Simulation summary

FeB-type TiB by GGA-PBE → a-axis lattice constant 6.113 Å, b 3.052 Å, lattice parameter c 4.568 Å, ρ 4.573 g/cm^3, avg. NN distance r_NN 2.082 Å, shortest Ti–neighbor distance in the first coordination shell 2.354 Å; vs expt.: a = 6.14, c = 4.57 Å (polycrystal, Debye-Scherrer X-ray powder diffraction, on the paper's own axes), density = 4.56 g/cm³ (orthorhombic, theoretical (X-ray) density)